[r2SCAN meta-GGA] B2 RuAl (space group Pm-3m) (remark: without LO-TO splitting): highest optical phonon frequency at Γ = 324 cm-1
[PET-OMat-S (machine-learned potential)] In5NSb4 (space group R3m) (remark: without LO-TO splitting): highest optical phonon frequency at Γ = 462 cm-1
[SCC-DFTB (tight binding)] Si (space group Ia-3), -2% biaxial strain in the (001) plane (remark: without LO-TO splitting): highest optical phonon frequency at Γ = 482 cm-1 [experiment: unstrained Si (diamond cubic, Fd-3m): highest zone-centre phonon 520 cm⁻¹ (single crystal, micro-Raman)]
[DFT-LDA] TiN (space group Fm-3m), at the lattice parameters of HfN (remark: without LO-TO splitting): highest optical phonon frequency at Γ = 327 cm-1
[MACE-MPA-0 (machine-learned potential)] Li2Pd3SC8 (space group R-3m) (remark: doubtful: it relaxed to a cell whose proportions differ from the given one's by over 8%; without LO-TO splitting): highest optical phonon frequency at Γ = 962 cm-1
[r²SCAN+D3(BJ)] Sn2GeSe6 (space group P-31m), +1.2% biaxial strain in the (0001) plane (remark: without LO-TO splitting): highest optical phonon frequency at Γ = 262 cm-1
[MACE-MPA-0 (machine-learned potential)] Ba2PbHf3O9 (space group P4/mmm) (remark: without LO-TO splitting): highest optical phonon frequency at Γ = 737 cm-1
[DFT (PBEsol)] TaRuCoAl (space group P4mm) (remark: without LO-TO splitting): highest optical phonon frequency at Γ = 374 cm-1
[DFT (PBE)] Sn2PbSeTe2 (space group P3m1) (remark: without LO-TO splitting): highest optical phonon frequency at Γ = 135 cm-1
[DFT (PBEsol)] CsCNS (space group Pnma), [010]–[001] shear strain: +2.4% (remark: without LO-TO splitting): highest optical phonon frequency at Γ = 2067 cm-1
[PET-OMat-S (machine-learned potential)] CuAu-I-type Ga2AsSb, biaxially strained by +2% in the (001) plane (remark: without LO-TO splitting): highest optical phonon frequency at Γ = 222 cm-1
[DFT (PBEsol)] WSe3 (space group P4/ncc) (remark: without LO-TO splitting): highest optical phonon frequency at Γ = 344 cm-1